Relaxed structures from a DFT study of interstitial Ni in WO3 (P21/c)

They can include metastable forms and reference structures, such as a clean host or a free molecule. Learned potentials proposed many of the starting structures, and made any amorphous part.

A periodic cell (NiO48W16, atomic moments summing to 1.9 μB), relaxed in r2SCAN with forces of up to 0.17 eV/Å left:
65
Lattice="0 -10.3897 0 10.5708 0 0.0118 5.0934 -5.1948 7.7434" pbc="T T T"
O 9.214 -1.69 0.035
O 3.955 -1.638 0.046
O 3.86 -6.909 0.057
O 9.24 -6.823 0.061
O 2.413 -10.542 1.623
O 5.053 -10.22 1.648
O 7.721 -10.527 1.665
O 10.339 -10.191 1.705
W 1.259 -9.103 1.676
W 6.521 -9.065 1.65
O 2.395 -5.383 1.685
O 7.705 -5.341 1.68
O 5.045 -5.021 1.661
O 10.314 -5.018 1.719
W 1.21 -3.874 1.659
W 6.573 -3.904 1.685
W 3.91 -11.703 2.156
W 9.157 -11.657 2.215
O 8.026 -7.946 2.174
O 5.383 -7.612 2.179
W 9.206 -6.516 2.235
W 3.891 -6.43 2.203
O 2.723 -2.745 2.185
O 7.993 -2.747 2.212
O 5.367 -2.431 2.232
O 10.658 -2.413 2.169
O 10.708 -7.6 2.256
O 2.805 -8.065 2.449
O 6.523 -9.455 3.812
O 6.46 -4.276 3.831
O 11.775 -4.221 3.831
O 9.125 -11.327 3.934
O 3.822 -11.112 3.86
O 11.795 -9.524 3.911
O 3.868 -6.052 3.909
O 9.089 -6.133 3.946
Ni 3.271 -9.036 4.262
O 4.796 -8.09 5.362
O 12.866 -7.649 5.444
O 4.881 -13.188 5.522
O 7.537 -12.823 5.538
W 6.464 -9.106 5.527
O 10.14 -7.998 5.545
W 6.365 -3.922 5.54
W 11.71 -3.87 5.545
O 10.201 -13.165 5.556
O 12.876 -12.791 5.562
O 7.522 -7.588 5.582
W 11.54 -9.135 5.664
O 5.318 -10.607 6.02
O 13.262 -10.154 6.019
O 10.55 -5.366 6.032
W 8.988 -11.771 6.082
W 14.373 -11.691 6.092
O 10.554 -10.6 6.136
O 7.92 -10.218 6.056
W 14.326 -6.496 6.075
W 9.032 -6.427 6.076
O 5.284 -5.428 6.068
O 13.179 -5.063 6.079
O 7.881 -4.999 6.109
O 6.373 -13.874 7.719
O 11.659 -13.921 7.674
O 6.326 -8.755 7.673
O 11.668 -8.708 7.691

A periodic cell (NiO120W40, atomic moments summing to 1.9 μB), relaxed in r2SCAN with forces of up to 0.11 eV/Å left:
161
Lattice="5.0934 -10.3897 7.7434 -10.3788 -5.1948 -7.7494 5.4774 -10.3897 -7.7316" pbc="T T T"
W -3.615 -14.356 -13.821
O -3.697 -14.63 -11.674
O -1.015 -16.543 -11.565
O -6.333 -11.382 -11.586
W -3.734 -14.29 -9.953
O 0.019 -18.355 -9.91
O -2.614 -17.997 -9.92
W 1.561 -14.277 -9.93
O -5.236 -13.19 -9.914
O 0.058 -13.165 -9.885
O -2.58 -12.829 -9.917
O -2.233 -20.605 -9.464
O -4.88 -10.56 -9.466
O -7.552 -10.253 -9.466
W -1.084 -22.137 -9.423
W -1.085 -16.855 -9.397
O -4.861 -15.824 -9.45
O 0.405 -15.753 -9.405
O -2.254 -15.412 -9.438
W -6.351 -11.691 -9.42
W -1.091 -11.706 -9.4
O -2.253 -10.226 -9.447
O 1.508 -19.136 -7.766
O -3.781 -13.973 -7.791
O -3.756 -8.765 -7.787
O -1.132 -22.419 -7.694
O -1.135 -17.209 -7.679
O 1.537 -13.898 -7.74
O 4.136 -12.061 -7.667
O -6.393 -12.023 -7.698
O -1.126 -12.024 -7.674
O -6.445 -6.865 -7.692
O -0.074 -20.57 -6.057
W 1.432 -19.558 -6.064
O 2.615 -15.761 -6.107
O 5.232 -15.365 -6.129
W -3.846 -14.369 -6.086
W 1.459 -14.354 -6.051
O -5.351 -10.177 -6.066
O 5.217 -10.183 -6.076
W -3.826 -9.175 -6.083
W 1.446 -9.196 -6.07
O -7.949 -5.369 -6.065
O 2.621 -20.936 -6.041
O -2.663 -15.756 -6.048
O -0.053 -15.36 -6.033
O -2.668 -10.571 -6.046
O 2.591 -10.633 -6.05
O -0.078 -10.185 -6.049
O 0.358 -23.167 -5.567
O -2.325 -18.364 -5.553
O 0.364 -17.961 -5.555
W 4.124 -16.955 -5.572
O -2.312 -13.177 -5.551
O -4.917 -12.78 -5.566
O 2.967 -8.001 -5.562
O -4.905 -7.57 -5.563
O 0.371 -7.589 -5.552
O 2.957 -23.547 -5.549
W -1.171 -22.176 -5.546
O 2.969 -18.333 -5.481
W -1.169 -16.964 -5.527
O 0.394 -12.761 -5.51
O 5.669 -12.772 -5.546
W -6.441 -11.764 -5.549
W -1.158 -11.783 -5.518
W 4.162 -11.727 -5.532
O -7.592 -7.972 -5.545
O -2.312 -7.975 -5.544
W -6.437 -6.583 -5.532
W -1.15 -6.582 -5.52
O 3.061 -13.272 -5.322
O 1.406 -19.802 -3.922
O 4.069 -16.267 -3.896
O 1.457 -14.694 -3.863
O 6.721 -14.661 -3.94
O -3.885 -14.629 -3.93
O -3.902 -9.422 -3.924
O 1.407 -9.437 -3.92
O -3.895 -4.231 -3.923
O 4.067 -21.764 -3.818
O -1.213 -16.567 -3.816
O -6.504 -11.367 -3.842
O -1.238 -11.359 -3.818
O 4.106 -11.274 -3.847
O -1.22 -6.168 -3.818
Ni 3.52 -14.269 -3.425
O 5.032 -13.283 -2.367
O 2.547 -12.85 -2.309
W 1.396 -19.469 -2.199
W 6.663 -19.525 -2.193
O -0.129 -18.363 -2.153
O 5.143 -18.353 -2.202
O -2.78 -18.047 -2.193
O 2.541 -17.983 -2.202
O 7.803 -18.022 -2.158
W -3.899 -14.31 -2.206
W 6.71 -14.31 -2.218
O -5.415 -13.173 -2.169
O -0.167 -13.18 -2.178
O -2.762 -12.819 -2.176
W -3.989 -9.1 -2.204
W 1.348 -9.086 -2.2
O -0.144 -7.981 -2.172
O 2.53 -7.661 -2.16
O -2.785 -7.628 -2.17
W 1.317 -3.98 -2.207
O -0.14 -2.787 -2.167
O -2.753 -2.439 -2.185
W 1.215 -14.337 -2.093
O 2.924 -15.354 -1.753
O 5.49 -20.954 -1.701
O 8.126 -20.629 -1.698
W -1.357 -16.986 -1.68
W 4.061 -16.913 -1.662
O -5.068 -15.763 -1.691
O 0.216 -15.787 -1.653
O 5.543 -15.788 -1.688
O -2.437 -15.443 -1.711
W 4.003 -11.689 -1.674
W -1.326 -11.637 -1.662
O -5.072 -10.568 -1.705
O 0.204 -10.572 -1.699
O 2.832 -10.275 -1.665
O -2.463 -10.205 -1.679
W -1.333 -6.532 -1.667
O 0.192 -5.395 -1.69
O -2.452 -5.041 -1.681
O -3.95 -13.955 -0.05
O 1.347 -13.943 -0.052
O 6.563 -13.943 -0.063
O 1.35 -3.55 -0.063
O 6.598 -19.176 -0.031
O 3.975 -12.09 0.035
O 1.297 -8.757 -0.035
O 3.957 -17.222 0.054
O -1.33 -12.014 0.053
O -1.331 -6.859 0.07
W 6.534 -14.369 1.642
W 1.271 -3.975 1.636
O 2.419 -15.76 1.701
O 7.702 -15.761 1.664
O -0.257 -15.37 1.657
O 5.017 -15.382 1.674
W 1.259 -14.369 1.674
O 2.425 -10.571 1.662
O -0.262 -10.173 1.699
O 5.021 -10.194 1.67
W 1.272 -9.173 1.667
O 2.441 -5.368 1.659
O 2.767 -13.169 2.201
O 0.17 -12.776 2.173
O 5.459 -12.784 2.192
W -1.346 -11.754 2.206
W 3.938 -11.779 2.207
O 2.77 -7.968 2.182
O 0.16 -7.569 2.222
O 6.468 -14.654 3.808
O 1.228 -9.438 3.813
O 3.877 -11.365 3.908
W 3.837 -11.716 6.082

A periodic cell (NiO48W16, charge +1, atomic moments summing to 1 μB), relaxed in r2SCAN with forces of up to 0.26 eV/Å left:
65
Lattice="0 -10.3897 0 10.5708 0 0.0118 5.0934 -5.1948 7.7434" pbc="T T T"
O 9.181 -6.881 0.025
O 3.997 -6.843 0.019
O 3.895 -1.682 0.014
O 9.251 -1.627 0.038
O 5.053 -10.19 1.632
W 1.234 -9.075 1.644
W 6.559 -9.146 1.596
O 10.356 -4.997 1.628
O 2.445 -10.549 1.696
O 7.736 -10.528 1.676
O 10.352 -10.221 1.664
O 2.427 -5.372 1.674
O 7.72 -5.34 1.712
O 5.049 -4.997 1.656
W 6.512 -3.863 1.654
W 1.303 -3.84 1.659
O 10.689 -7.61 2.138
W 3.888 -11.654 2.199
W 9.212 -11.707 2.208
O 2.774 -7.959 2.177
O 5.497 -7.563 2.219
W 3.854 -6.469 2.166
W 9.24 -6.399 2.167
O 2.768 -2.778 2.192
O 8.034 -2.737 2.211
O 5.418 -2.391 2.158
O 10.717 -2.42 2.162
O 7.981 -7.911 2.316
Ni 6.691 -7.277 3.691
O 11.789 -9.409 3.827
O 11.761 -4.288 3.791
O 3.874 -11.331 3.92
O 9.208 -11.322 3.918
O 6.469 -9.4 3.857
O 3.934 -6.137 3.891
O 9.207 -6.079 3.899
O 6.509 -4.326 3.851
O 7.574 -7.525 5.4
O 4.945 -13.174 5.526
O 10.232 -13.218 5.536
O 7.627 -12.767 5.495
O 12.844 -12.833 5.529
W 11.755 -8.972 5.523
O 12.926 -7.593 5.526
W 11.664 -4.014 5.516
W 6.471 -3.778 5.532
O 5.001 -7.966 5.556
O 10.216 -7.997 5.56
W 6.382 -9.262 5.651
W 14.2 -11.75 6.048
O 5.332 -10.641 6.046
O 8 -10.178 6.04
O 10.638 -5.454 6.035
O 13.269 -5.007 6.002
W 9.205 -11.649 6.056
O 10.665 -10.594 6.069
O 13.251 -10.207 6.069
W 9.005 -6.481 6.057
W 14.467 -6.426 6.083
O 5.376 -5.371 6.087
O 7.998 -4.967 6.084
O 11.71 -13.961 7.639
O 6.423 -13.918 7.671
O 6.457 -8.729 7.659
O 11.708 -8.725 7.683

A periodic cell (NiO120W40, charge +3, atomic moments summing to 1 μB), relaxed in r2SCAN:
161
Lattice="5.0934 -10.3897 7.7434 -10.3788 -5.1948 -7.7494 5.4774 -10.3897 -7.7316" pbc="T T T"
W -3.636 -14.409 -13.833
O -3.669 -14.625 -11.658
O -1.007 -16.582 -11.558
O -6.26 -11.442 -11.556
O -0.003 -18.422 -9.909
O -2.617 -17.981 -9.895
W -3.623 -14.265 -9.943
W 1.538 -14.176 -9.948
O -5.258 -13.263 -9.865
O 0.008 -13.197 -9.908
O -2.588 -12.797 -9.936
O -2.218 -20.589 -9.498
O -2.193 -15.412 -9.453
O -7.475 -10.229 -9.522
W -1.049 -21.999 -9.407
W -0.988 -16.85 -9.401
O -4.819 -15.826 -9.441
O 0.478 -15.805 -9.414
W -6.239 -11.747 -9.411
W -1.056 -11.572 -9.399
O -4.827 -10.622 -9.414
O -2.224 -10.193 -9.443
O 1.501 -19.178 -7.776
O -3.743 -14.008 -7.788
O 1.513 -13.971 -7.793
O 4.06 -11.948 -7.763
O -3.775 -8.793 -7.785
O -1.15 -22.377 -7.694
O -1.111 -17.227 -7.694
O -6.399 -12.024 -7.684
O -1.13 -11.993 -7.695
O -6.419 -6.814 -7.687
O -0.107 -20.58 -6.051
W 1.413 -19.587 -6.071
O -0.088 -15.384 -6.061
W -3.804 -14.411 -6.079
W 1.434 -14.393 -6.087
O -5.378 -10.196 -6.058
O -0.079 -10.163 -6.066
O 5.206 -10.179 -6.051
W -3.85 -9.214 -6.082
W 1.332 -9.038 -6.069
O -7.967 -5.418 -6.059
O -5.385 -4.981 -6.065
O 2.583 -20.992 -6.031
O -2.674 -15.819 -6.049
O 2.598 -15.789 -6.04
O 5.215 -15.4 -6.003
O -2.681 -10.593 -6.037
O 2.567 -10.556 -5.959
O 5.606 -12.76 -5.908
O 2.993 -23.591 -5.557
O 0.405 -23.177 -5.581
O 0.384 -17.976 -5.558
O -2.282 -13.208 -5.556
O 2.962 -13.186 -5.558
O -4.848 -12.787 -5.555
O 0.386 -12.77 -5.58
W 3.951 -11.674 -5.556
O 2.984 -8.01 -5.571
O -4.913 -7.588 -5.572
O 0.351 -7.523 -5.615
W -1.127 -22.214 -5.526
O -2.306 -18.395 -5.534
O 2.966 -18.415 -5.536
W -1.154 -16.993 -5.513
W 4.087 -17.011 -5.522
W -6.383 -11.848 -5.524
W -1.15 -11.797 -5.535
O -7.604 -8.009 -5.522
O -2.318 -7.989 -5.545
W -6.443 -6.611 -5.533
W -1.284 -6.52 -5.537
O 1.379 -19.803 -3.907
O -3.861 -14.608 -3.916
O 1.384 -14.603 -3.926
O 6.626 -14.54 -3.89
O -3.884 -9.417 -3.917
O 1.354 -9.344 -3.924
O -3.898 -4.205 -3.922
O 4.072 -21.759 -3.82
O -1.197 -16.572 -3.811
O 4.048 -16.568 -3.821
O -6.458 -11.407 -3.826
O -1.191 -11.371 -3.831
O 4.145 -11.448 -3.825
O -1.239 -6.161 -3.823
W 1.338 -19.378 -2.202
W 6.569 -19.329 -2.213
O -0.199 -18.406 -2.156
O 5.035 -18.389 -2.182
O -2.776 -17.989 -2.179
O 2.469 -17.968 -2.18
O 7.75 -17.962 -2.181
W -3.899 -14.165 -2.215
W 1.341 -14.182 -2.224
O -5.464 -13.203 -2.17
O -0.196 -13.199 -2.179
O -2.779 -12.761 -2.201
O 2.493 -12.781 -2.203
W -3.902 -9.021 -2.209
W 1.314 -8.962 -2.211
O -0.219 -8 -2.157
O -2.807 -7.585 -2.18
O 2.488 -7.581 -2.159
W 1.52 -3.916 -2.176
O -2.78 -2.388 -2.228
O 5.095 -13.232 -2.072
W 6.633 -14.175 -2.047
O 8.164 -20.525 -1.758
O 2.888 -10.176 -1.767
O -0.135 -2.833 -1.824
O 5.566 -20.98 -1.679
W -1.247 -16.783 -1.651
W 3.991 -16.765 -1.658
O -5.029 -15.777 -1.735
O 0.275 -15.792 -1.676
O 5.55 -15.816 -1.697
O -2.411 -15.387 -1.697
O 2.862 -15.357 -1.688
W -1.227 -11.589 -1.666
W 4.014 -11.564 -1.697
O -5.012 -10.605 -1.682
O 0.294 -10.596 -1.686
O -2.397 -10.184 -1.706
O 0.265 -5.413 -1.681
O -2.418 -4.979 -1.69
W -1.27 -6.379 -1.648
O 6.585 -19.151 -0.053
O -3.95 -13.998 -0.066
O 6.655 -14.027 -0.035
O 1.298 -13.948 -0.042
O -1.313 -11.998 0.039
O 3.911 -11.955 0.047
O 1.336 -8.799 -0.043
O 1.411 -3.644 0.032
Ni -0.003 -2.602 0
O 3.93 -17.168 0.051
O -1.341 -6.789 0.06
O 2.38 -15.763 1.715
O 5.006 -15.35 1.703
W 6.552 -14.417 1.71
W 1.175 -14.326 1.664
O -0.278 -10.182 1.676
O 5.017 -10.165 1.709
W 1.235 -9.178 1.67
O 7.678 -15.804 1.78
O 2.404 -10.588 1.76
O 2.403 -5.456 1.771
W 1.281 -4.109 1.967
O 5.471 -12.749 2.084
W 3.932 -11.806 2.059
O 2.804 -13.195 2.159
O 0.189 -12.754 2.173
W -1.389 -11.765 2.204
O 2.816 -8.02 2.194
O 0.174 -7.583 2.165
O 6.419 -14.533 3.837
O 1.167 -9.38 3.821
O 3.94 -11.441 3.902
W 3.806 -11.483 5.777

A periodic cell (NiO120W40, charge +3, atomic moments summing to 1 μB), relaxed in r2SCAN with forces of up to 0.16 eV/Å left:
161
Lattice="5.0934 -10.3897 7.7434 -10.3788 -5.1948 -7.7494 5.4774 -10.3897 -7.7316" pbc="T T T"
W -3.583 -14.317 -13.814
O -3.707 -14.592 -11.651
O -6.339 -11.389 -11.566
O -0.996 -16.583 -11.544
W 1.563 -14.155 -9.955
O -2.568 -17.935 -9.888
W -3.835 -14.265 -9.934
O -5.286 -13.196 -9.913
O 0.024 -13.198 -9.92
O -2.626 -12.792 -9.897
O 0.006 -18.405 -9.835
O -4.8 -10.604 -9.486
W -1.289 -22.133 -9.43
O -2.196 -20.561 -9.416
W -1.042 -16.714 -9.391
O -4.804 -15.817 -9.43
O 0.514 -15.778 -9.433
O -2.189 -15.33 -9.435
W -1.213 -11.686 -9.4
W -6.349 -11.559 -9.399
O 0.445 -10.672 -9.449
O -7.477 -10.152 -9.427
O -2.211 -10.18 -9.417
O 1.489 -19.155 -7.767
O -3.788 -13.969 -7.779
O 1.563 -13.926 -7.782
O -3.837 -8.81 -7.809
O -1.143 -22.388 -7.698
O -1.076 -17.112 -7.679
O -6.378 -11.953 -7.683
O -1.162 -12.015 -7.682
O 4.188 -11.968 -7.682
O -6.376 -6.767 -7.689
W -3.845 -14.381 -6.071
W 1.61 -14.255 -6.064
W -3.882 -9.207 -6.108
W 1.444 -9.226 -6.067
O 2.577 -20.968 -6.041
O -0.094 -20.529 -6.014
W 1.44 -19.587 -5.994
O -2.678 -15.771 -6.031
O 2.612 -15.758 -6.042
O -0.046 -15.266 -6.013
O 5.198 -15.334 -5.972
O -2.726 -10.587 -6.034
O 2.588 -10.61 -6.027
O -5.408 -10.151 -5.952
O -0.114 -10.16 -6.028
O 5.201 -10.119 -6.031
O -7.968 -5.369 -6.04
O -5.362 -4.961 -6.025
W -0.972 -6.395 -5.769
O 2.983 -23.554 -5.56
O 0.372 -23.13 -5.571
O 2.986 -18.351 -5.577
O -2.215 -18.318 -5.617
O 0.404 -17.91 -5.553
O 3.022 -13.144 -5.565
O -4.928 -12.765 -5.553
O -7.58 -7.974 -5.59
O -2.298 -8.005 -5.589
O 2.97 -8.004 -5.572
O -4.893 -7.565 -5.564
O 0.399 -7.536 -5.618
W -1.183 -22.187 -5.528
W 4.145 -16.967 -5.511
W -0.998 -16.76 -5.545
O -2.321 -13.174 -5.547
O 0.378 -12.74 -5.547
O 5.687 -12.74 -5.541
W -6.462 -11.805 -5.524
W -1.163 -11.785 -5.508
W 4.235 -11.676 -5.524
W -6.43 -6.576 -5.529
O 1.437 -19.759 -3.932
O -3.873 -14.576 -3.915
O 1.448 -14.579 -3.904
O 6.742 -14.553 -3.895
O 1.4 -9.366 -3.913
Ni -2.534 -7.783 -3.864
O -1.376 -6.341 -3.909
O -3.836 -4.213 -3.923
O 4.046 -21.752 -3.812
O 4.06 -16.573 -3.782
O -1.166 -16.503 -3.818
O -6.564 -11.414 -3.81
O -1.236 -11.344 -3.806
O 4.102 -11.339 -3.81
O -3.699 -9.219 -3.818
W 6.497 -19.566 -2.171
W 1.347 -19.359 -2.205
O -0.17 -18.373 -2.189
O 5.087 -18.421 -2.156
O -2.756 -17.931 -2.159
W -3.933 -14.155 -2.212
W 1.327 -14.189 -2.2
W 6.677 -14.137 -2.19
O -5.475 -13.193 -2.177
O -0.176 -13.188 -2.191
O 5.123 -13.193 -2.153
O -2.78 -12.754 -2.168
O 2.514 -12.776 -2.163
W 1.356 -8.976 -2.198
O -0.179 -7.984 -2.163
W 1.382 -3.743 -2.203
O -0.155 -2.78 -2.175
O -2.759 -2.374 -2.185
O 2.504 -17.975 -2.136
O 7.705 -18.002 -2.101
O -2.768 -7.561 -2.138
O 2.505 -7.578 -2.141
W -4.1 -9.163 -1.956
O -5.023 -10.661 -1.793
O 0.325 -5.394 -1.771
O 8.169 -20.553 -1.685
W -1.246 -16.747 -1.651
W 4.059 -16.747 -1.721
O -4.988 -15.77 -1.689
O 0.322 -15.788 -1.687
O 5.587 -15.797 -1.702
O 2.914 -15.367 -1.676
O -2.375 -15.344 -1.69
O 0.287 -10.591 -1.701
O 2.891 -10.179 -1.686
O -2.356 -4.971 -1.696
W -1.246 -11.572 -1.645
W 3.981 -11.622 -1.648
O -2.394 -10.165 -1.612
W -1.196 -6.345 -1.617
O 6.572 -19.213 -0.034
O -3.952 -13.94 -0.048
O 1.306 -13.94 -0.041
O 6.632 -13.941 -0.019
O 1.294 -8.782 -0.04
O 1.3 -3.591 -0.044
O 4.013 -17.179 0.052
O -1.279 -12.002 0.059
O 3.963 -11.999 0.06
O -1.243 -6.745 0.083
O 2.41 -15.786 1.629
O 7.691 -15.762 1.704
W 1.27 -14.377 1.663
W 6.779 -14.192 1.713
O 2.387 -10.595 1.703
O -0.307 -10.155 1.704
O 4.999 -10.165 1.701
W 1.258 -9.19 1.666
O 2.393 -5.399 1.696
W 1.272 -3.988 1.671
O 5.039 -15.284 1.81
O 2.798 -13.187 2.186
O 0.197 -12.758 2.218
O 5.488 -12.744 2.191
W -1.303 -11.758 2.216
W 3.947 -11.78 2.225
O 2.767 -8.007 2.173
O 0.182 -7.568 2.202
O 6.573 -14.518 3.825
O 1.181 -9.431 3.834
O 3.886 -11.355 3.927
W 3.859 -11.558 6.085

A periodic cell (NiO48W16, charge +3, atomic moments summing to 0.9 μB), relaxed in r2SCAN with forces of up to 0.21 eV/Å left:
65
Lattice="0 -10.3897 0 10.5708 0 0.0118 5.0934 -5.1948 7.7434" pbc="T T T"
O 9.162 -6.765 0.03
O 9.22 -1.6 0.037
O 3.852 -6.855 0.083
O 3.872 -1.562 0.054
O 10.313 -10.156 1.602
W 6.521 -9.201 1.646
W 1.271 -4.025 1.641
O 7.719 -10.562 1.705
O 5.016 -10.201 1.676
W 1.147 -9.046 1.679
O 5.011 -4.991 1.664
O 10.317 -4.992 1.682
W 6.406 -3.9 1.72
O 2.439 -5.41 1.782
O 7.683 -5.306 1.754
O 2.388 -10.503 1.88
O 5.456 -7.57 2.11
O 10.711 -7.524 2.13
O 5.447 -2.366 2.106
O 10.768 -2.387 2.068
W 9.228 -1.428 2.091
W 3.791 -11.693 2.211
O 8.055 -7.982 2.202
W 9.091 -6.495 2.209
O 2.77 -2.791 2.171
O 8.077 -2.773 2.238
W 3.91 -6.63 2.279
O 2.753 -7.993 2.384
O 9.294 -11.253 3.847
O 6.41 -9.381 3.799
O 6.461 -4.179 3.842
O 11.749 -4.216 3.845
O 3.906 -11.444 3.946
O 9.119 -6.181 3.934
O 11.375 -9.359 3.99
O 4.018 -6.145 3.972
Ni 9.613 -9.588 4.634
O 7.541 -12.685 5.51
W 6.33 -9.206 5.542
O 12.895 -7.505 5.51
O 10.168 -13.251 5.635
O 12.817 -12.789 5.601
O 10.09 -8.099 5.631
O 4.905 -8.022 5.617
O 7.517 -7.56 5.596
W 11.702 -4.076 5.585
W 6.546 -3.825 5.558
O 4.9 -13.284 5.669
O 8.138 -10.088 5.715
W 11.962 -8.973 5.767
O 13.308 -10.143 5.92
W 14.315 -11.872 6.033
O 5.376 -10.679 5.983
O 10.65 -5.501 5.984
O 13.33 -4.974 5.995
O 8.023 -4.909 6.015
W 9.165 -11.812 6.124
O 10.587 -10.615 6.106
W 8.94 -6.546 6.063
W 14.544 -6.392 6.067
O 5.465 -5.409 6.15
O 6.491 -8.927 7.647
O 11.685 -14.03 7.663
O 6.497 -13.906 7.724
O 11.718 -8.739 7.673

A periodic cell (NiO48W16, charge +2, atomic moments summing to 1.9 μB), relaxed in r2SCAN with forces of up to 0.37 eV/Å left:
65
Lattice="0 -10.3897 0 10.5708 0 0.0118 5.0934 -5.1948 7.7434" pbc="T T T"
O 9.346 -6.776 0.043
O 4.093 -1.621 0.036
O 9.312 -1.582 0.028
O 4.032 -6.754 0.064
O 7.682 -10.575 1.646
O 7.706 -5.434 1.65
W 6.571 -4.054 1.626
O 2.423 -10.638 1.659
O 5.014 -10.171 1.739
W 6.418 -9.023 1.676
O 2.406 -5.394 1.724
O 10.311 -4.981 1.742
W 1.149 -3.848 1.657
O 10.308 -10.102 1.773
W 1.425 -9.174 1.773
O 5.018 -4.952 1.795
W 9.206 -11.526 1.909
O 2.885 -8.035 2.099
O 8.118 -8.034 2.104
O 8.134 -2.865 2.131
O 2.848 -2.844 2.09
O 10.764 -2.327 2.095
O 10.829 -7.565 2.203
O 5.473 -7.514 2.162
W 9.277 -6.642 2.199
W 3.82 -6.447 2.178
O 5.569 -2.385 2.197
W 4.015 -1.465 2.187
O 9.004 -11.562 3.831
O 6.567 -9.374 3.801
O 11.892 -9.396 3.794
O 11.833 -4.145 3.816
O 3.873 -11.453 3.896
O 3.785 -6.203 3.933
O 9.14 -6.224 3.906
O 6.735 -4.07 3.897
Ni 7.89 -2.641 3.867
O 10.172 -13.225 5.548
W 6.454 -8.984 5.514
W 11.707 -9.042 5.529
O 10.196 -8.069 5.51
O 4.895 -8.041 5.516
W 11.726 -3.777 5.532
O 4.918 -13.259 5.604
O 7.602 -12.768 5.59
O 12.88 -12.773 5.621
O 7.595 -7.579 5.611
O 12.823 -7.585 5.632
W 6.326 -3.954 5.801
O 5.405 -5.504 5.941
O 10.717 -10.665 5.955
O 5.408 -10.626 5.965
O 8.022 -10.185 6.041
W 14.304 -6.467 5.958
O 10.705 -5.438 5.973
W 9.158 -11.573 6.098
W 14.426 -11.571 6.074
O 13.293 -10.168 6.053
W 9.161 -6.4 6.068
O 8.033 -4.992 6.111
O 13.295 -4.992 6.063
O 6.381 -14.034 7.693
O 11.611 -13.966 7.687
O 6.354 -8.81 7.666
O 11.647 -8.842 7.662

A periodic cell (NiO48W16, charge +4), relaxed in r2SCAN with forces of up to 0.24 eV/Å left:
65
Lattice="0 -10.3897 0 10.5708 0 0.0118 5.0934 -5.1948 7.7434" pbc="T T T"
O 9.339 -6.753 0.038
O 4.097 -1.61 0.025
O 9.257 -1.649 0.015
O 4.015 -6.764 0.114
O 2.434 -10.618 1.649
W 6.603 -4.001 1.564
O 7.702 -10.572 1.667
W 1.513 -9.098 1.746
W 6.405 -9.01 1.688
O 7.715 -5.394 1.664
O 10.315 -4.987 1.747
W 1.146 -3.86 1.659
O 5.024 -10.182 1.756
O 10.322 -10.087 1.76
O 2.4 -5.404 1.758
O 5.028 -4.931 1.766
W 9.251 -11.48 1.899
O 8.104 -8.02 2.096
O 2.836 -2.842 2.076
O 8.104 -2.824 2.121
O 10.746 -2.323 2.088
O 2.906 -8.024 2.158
O 10.827 -7.585 2.206
O 5.463 -7.505 2.172
W 9.28 -6.649 2.198
W 3.878 -6.352 2.214
O 5.557 -2.408 2.182
W 3.999 -1.464 2.18
O 8.989 -11.611 3.821
O 11.847 -9.459 3.77
O 6.568 -9.368 3.799
O 11.825 -4.117 3.822
O 3.876 -11.483 3.894
O 9.138 -6.233 3.901
O 6.746 -4.021 3.917
Ni 7.88 -2.634 3.869
O 3.837 -6.139 3.954
W 11.656 -9.138 5.491
W 6.447 -8.983 5.508
O 10.214 -8.074 5.494
O 4.904 -8.019 5.511
W 11.739 -3.776 5.539
O 4.931 -13.269 5.621
O 10.179 -13.209 5.566
O 7.623 -12.801 5.608
O 12.886 -12.772 5.634
O 7.612 -7.6 5.618
O 12.812 -7.597 5.566
W 6.301 -4.013 5.814
O 10.704 -10.684 5.976
O 5.406 -10.623 5.953
O 8.018 -10.218 6.031
O 13.298 -10.151 6.018
W 14.214 -6.537 5.986
O 5.391 -5.517 5.963
O 10.692 -5.43 5.958
W 14.427 -11.564 6.068
W 9.167 -6.412 6.056
O 8.012 -5 6.088
O 13.289 -5.006 6.077
W 9.123 -11.621 6.157
O 11.663 -8.827 7.612
O 6.444 -13.973 7.712
O 11.609 -13.984 7.695
O 6.355 -8.83 7.671

A periodic cell (NiO48W16, charge +1, atomic moments summing to 1 μB), relaxed in r2SCAN with forces of up to 0.33 eV/Å left:
65
Lattice="0 -10.3897 0 10.5708 0 0.0118 5.0934 -5.1948 7.7434" pbc="T T T"
O 9.342 -6.795 0.038
O 4.085 -1.635 0.035
O 9.328 -1.565 0.034
O 4.051 -6.734 0.062
O 2.424 -10.638 1.649
O 7.677 -10.566 1.647
O 7.698 -5.459 1.645
W 6.596 -4.046 1.634
O 5.014 -10.175 1.728
W 1.399 -9.185 1.744
W 6.432 -9.035 1.674
O 2.408 -5.388 1.714
O 10.306 -4.985 1.734
W 1.157 -3.853 1.664
O 10.311 -10.134 1.79
O 5.027 -4.953 1.823
W 9.18 -11.569 1.96
O 2.868 -8.028 2.073
O 8.112 -8.033 2.119
O 8.131 -2.861 2.069
O 2.837 -2.837 2.105
O 10.764 -2.342 2.122
W 4.009 -11.844 2.187
O 10.817 -7.572 2.196
O 5.468 -7.529 2.171
W 9.272 -6.635 2.199
W 3.827 -6.453 2.178
O 5.548 -2.389 2.193
O 8.989 -11.532 3.849
O 6.559 -9.383 3.808
O 11.905 -9.385 3.792
O 11.828 -4.166 3.818
O 3.877 -11.433 3.896
O 3.773 -6.214 3.931
O 9.147 -6.216 3.906
O 6.739 -4.079 3.88
Ni 7.871 -2.619 3.861
O 10.188 -13.218 5.549
W 6.458 -8.991 5.52
W 11.725 -9.045 5.527
O 10.209 -8.058 5.51
O 4.905 -8.032 5.527
W 11.727 -3.787 5.533
O 4.918 -13.243 5.577
O 7.6 -12.76 5.65
O 12.887 -12.777 5.609
O 7.602 -7.58 5.599
O 12.842 -7.589 5.655
W 6.368 -3.917 5.748
O 10.702 -10.658 5.923
O 5.402 -5.471 5.921
O 5.405 -10.619 5.977
O 13.29 -10.184 6.05
W 14.333 -6.45 5.982
O 10.7 -5.432 5.986
W 9.136 -11.58 6.09
W 14.432 -11.593 6.069
O 8.021 -10.163 6.056
W 9.162 -6.415 6.068
O 8.027 -5.01 6.106
O 13.29 -4.989 6.066
O 6.368 -14.043 7.685
O 11.62 -13.953 7.688
O 11.638 -8.865 7.665
O 6.355 -8.791 7.675
